- hexagonal ordered GaSe0.5S0.5 (space group P-6m2): PBE+D3(BJ) E_f -0.63 eV atom⁻¹
- alpha-Ti (space group P6_3/mmc), +1.5% uniaxial strain along [1-100]: GGA-PBE lowest optical-branch frequency at the BZ center (negative for an imaginary mode) 133.3 1/cm
- MgZnSn4O10 (space group Amm2): r²SCAN first-shell Zn bond distance (max.) 2.330 Å
- orthorhombic La3Rh6Co2B6 (space group Fmmm): GGA-PBE cell volume per atom 13.6 Å^3/atom
- tetragonal ScFe4Al8 (space group I4/mmm): GGA-PBE cell volume per atom 14.2 Å^3/atom
- rhombohedral ordered In0.5Ga0.5N (space group R3m): PBEsol+D3(BJ) theoretical band gap 0.21 eV; vs lab value: In0.5Ga0.5N (alloy, wurtzite, P63mc): band gap 1.75 eV (film, 295 K, optical absorption)
- tetragonal ordered PbZr0.5Ti0.5O3 (space group P4mm), -2% uniaxial strain along [001]: GGA-PBE (remark: doubtful) low-frequency dielectric constant 108.5; vs lab value: PbZr0.5Ti0.5O3 (tetragonal perovskite, mainly c-axis oriented, slight rhombohedral content, P4mm): static permittivity 250 (film, along c, 300 K, LCR meter)
- hexagonal Zr2AgC (space group P6_3/mmc), +0.5% biaxial strain in the (0001) plane: DFT-LDA density of electronic states g(E) within roughly 0.2 eV on either side of the Fermi level 0.840 states/eV per atom
- MgCdCu4Si2Se8 (space group Pm), +1% biaxial strain in the (001) plane: GGA-PBEsol electron band mass 0.09 m₀
- Ca2CuO2Br2, free-standing 2D crystal, +2.4% biaxial strain in its plane: DFT-LDA (remark: without LO-TO splitting) top zone-centre optical mode 589 1/cm
- rhombohedral PdAu (space group R-3m), +2.4% uniaxial strain along [1-100]: rev-vdW-DF2 cell volume per atom 16.4 Å^3/atom
- rhombohedral BaCdSe2 (space group R-3m), at 6 GPa: GGA-PBE cell volume per atom 26.7 Å^3/atom
- rhombohedral ordered Ga0.5Al0.5 (space group R-3m): GGA-PBE unit cell dimension a 2.914 Å, c 14.39 Å, calculated density 4.555 g/cm³, mean nearest-neighbor separation 2.914 Å, minimum first-shell coordination distance d_min of Al 2.914 Å, first-shell Al bond distance (max.) 2.929 Å
- monoclinic ordered Ga0.5Al1.5BAs3 (space group Cm), -1.5% biaxial strain in the (001) plane: GGA-PBE electron band mass 0.22 m₀
- orthorhombic NiSi (space group Pmmn): DFT-LDA (remark: without LO-TO splitting) top zone-centre optical mode 429 1/cm; vs lab value: NiSi (Pnma): highest zone-centre phonon 398 cm⁻¹ (film, Raman scattering at room temperature)
- InGa2As2Sb (space group P3m1), -1% biaxial strain in the (10-10) plane: DFT-LDA energy difference ΔE with respect to the unstrained lattice 1.976 meV atom⁻¹, half-trace of the in-plane stress tensor (compression negative) -1.202 GPa